Task: estimate the PBE+D3(BJ) result for trigonal ordered GaTe0.5Se0.5 (space group P3m1) (+2.4% biaxial strain in the (0001) plane).
Answer: a-axis lattice constant 4.032 Å, unit-cell parameter c 31.85 Å, mass per unit volume 5.125 g/cm^3, mean distance to the closest neighbouring atom 2.533 Å, minimum first-shell coordination distance d_min of Ga 2.445 Å and maximum distance from Ga to its first-shell neighbors 2.666 Å

Q: What does PBE give for rhombohedral CdCuO2 (space group R3m) (+1% uniaxial strain along [0001]) (remark: doubtful)?
A: The minimum first-shell coordination distance d_min of Cu is 1.976 Å and the mean lateral strain ε_lat is -0.416 %.

Task: estimate the MACE-MPA-0 (machine-learned potential) result for rhombohedral AgCo (space group R-3m).
Answer: formation energy from the elements 0.44 eV/atom

Task: estimate the PBEsol result for tetragonal NbFeN2 (space group P-4m2) (remark: doubtful).
Answer: volume per atom 11.0 Å^3/atom

Task: estimate the r2SCAN+rVV10 result for ZrCl4 (space group P2/c) (-3% uniaxial strain along [100]).
Answer: calculated electronic band gap 4.03 eV

Q: What does PET-MAD-S 1.6 (machine-learned potential) give for orthorhombic IrRh (space group Pmmm) (-0.5% uniaxial strain along [001])?
A: The strain energy is 0.512 meV/atom and the applied uniaxial stress (σ > 0 for tension) is -2.318 GPa.

Q: What does r2SCAN give for cubic LiWRu2 (space group Fm-3m)?
A: The D(E) averaged from about 0.2 eV below to about 0.2 eV above E_F is 0.677 states/eV per atom, the average electron speed at the Fermi level is 4.225 10⁵ m/s, the G_VRH is 92.10 GPa, the Hill-averaged Young's modulus is 244.4 GPa, the elastic stiffness constant C11 is 362.7 GPa and the elastic stiffness constant C12 is 171.4 GPa.

Task: estimate the PBEsol result for monoclinic LuScTa2O8 (space group P2) (remark: doubtful).
Answer: directional harmonic mean hole mass ⟨1/m_h*⟩⁻¹ 2.071 m_0

Q: What does r2SCAN give for hexagonal ZrNbN2 (space group P-6m2)?
A: The volume per atom is 11.3 Å^3/atom.

Q: What does GFN1-xTB (tight binding) give for NbW2MoSe8 (space group Pmm2) (+1.5% uniaxial strain along [001])?
A: The volume per atom is 18.9 Å^3/atom.

Q: What does LDA give for trigonal S (space group P3121) (remark: doubtful: it relaxed to a cell whose proportions differ from the given one's by over 8%)?
A: The lowest zone-centre optic mode frequency (negative when imaginary) is 177.1 cm-1.

Q: What does PET-OMAD-S (machine-learned potential) give for monoclinic In3Ga3NSb5 (space group Cm)?
A: The lowest zone-centre optic mode frequency (negative when imaginary) is 29.04 cm-1.

Q: What does MACE-MPA-0+D3(BJ) (machine-learned potential) give for hexagonal ordered W0.5Mo0.5STe (space group P-6m2)?
A: The elastic stiffness constant C44 is 13.39 GPa and the ν_VRH is 0.215.

Q: What does HSE06 give for orthorhombic PbZnO2 (space group Pmma)?
A: The calculated electronic band gap is 2.07 eV.

Task: estimate the PBE result for cubic HfO2.
Answer: G_VRH 113.0 GPa, Hill-averaged Young's modulus 295.0 GPa, relative energy vs. the P21/c polymorph 89.82 meV/atom, ν_VRH 0.305 and isotropic aggregate V_P 6.132 km s⁻¹
When HfO2 (P21/c) is measured, the shear modulus is 109.2 GPa (powder, sonic resonance at room temperature). When HfO2 (monoclinic, P21/c) is measured, the Young's modulus is 240 GPa (298 K). When HfO2 (phase not stated) is measured, the Poisson's ratio is 0.2.

Task: estimate the LDA result for tetragonal V3Fe3Co2 (space group P-4m2) (+1% biaxial strain in the (001) plane).
Answer: D(E) averaged from about 0.2 eV below to about 0.2 eV above E_F 1.095 states/eV per atom, spin polarization near E_F -10.37 %, maximum site-projected spin moment 2.037 μB, strain energy 1.884 meV/atom and direction-averaged in-plane stress σ_ip (positive for tension) 2.835 GPa